Simulation summary

formula & space group & case & measured & theory & remark & theoretical band gap [eV] \\
\hline
Sn$_2$Ti$_3$N$_5$ & No. 12 & biaxially strained by -2% in the (010) plane & - & r²SCAN & - & 0.0 \\
SrS$_3$ & No. 41 & biaxially strained by +1.2% in the (001) plane & - & vdW-DF3-opt1 & - & 1.0 \\
Sn$_2$Cu$_3$Pd$_4$ & No. 12 & biaxially strained by -2% in the (100) plane & - & HISS & - & 0.0 \\
Pb4PBiS & I4mm & at 1 GPa & - & HSE06 & doubtful & 0.4 \\
CuAgS & No. 63 & biaxially strained by -1% in the (001) plane & unstrained CuAgS (room-temperature orthorhombic (beta), Cmc21): band gap 1.25 eV (powder, 300 K, diffuse reflectance) & mBJ & - & 0.5 \\
In$_2$Au & No. 225 & - & band gap 0 eV (a metal, no gap) & HISS+SOC & - & 0.0 \\
SnPtS4 & I41md & - & - & r²SCAN & - & 0.0 \\
Al$_4$Ir$_2$Mn & No. 166 & - & - & HSE06 & - & 0.0 \\
Sc4In3N7 & I4/mmm & +0.5% biaxial strain in the (001) plane & - & PBEsol & - & 0.4 \\
Cr$_2$S$_3$Se & No. 156 & (0001) biaxial strain, ε$_∥$ = +1%, ε$_⊥$ = 0 & - & r²SCAN+rVV10 & doubtful: the gap is so narrow that the bands may be crossed or inverted & 0.1 \\
PdCoSi$_4$ & No. 166 & - & - & HSE06 & - & 0.0 \\
MgCaPH & No. 166 & (0001) biaxial strain, ε$_∥$ = +2%, ε$_⊥$ = 0 & - & r²SCAN & - & 1.7 \\
PbSi$_7$C$_3$Ge$_5$ & No. 160 & at 12 gigapascals & - & HSE06 & - & 0.0 \\
PtPd$_7$Re & No. 44 & - & - & MGGAC & - & 0.0 \\
Cd$_2$PbS$_3$ & No. 15 & - & - & HSE06 & - & 1.1 \\
La3Fe2O3P2 & I4/mmm & +3% shear strain between [100] and [001] & - & PBEsol & - & 0.0 \\
CrPt7 & I4/mmm & +3% uniaxial strain along [001] & - & r²SCAN & - & 0.0 \\
W2TiS2Se4 & P3m1 & - & - & PBEsol & - & 0.0 \\
BiIrTi$_6$ & No. 200 & at 3 gigapascals & - & MGGAC & - & 0.0 \\
CsNaBr2 & P4/nmm & - & - & HSE06 & - & 5.1 \\
CdCl2-type CoCl$_2$ & - & - & optical gap 3.35 eV (single crystal, charge-transfer absorption edge) & QSGW & - & 7.8 \\
W$_3$S$_2$Se$_2$Te$_2$ & No. 156 & at 1.5 gigapascals & - & GW (G0W0 from HSE06) & - & 1.0 \\
AlIn$_3$As$_4$ & No. 65 & - & - & HSE06 & - & 0.0 \\
ZnCdTe$_2$ & No. 31 & - & - & DD-RSH-CAM & - & 1.8 \\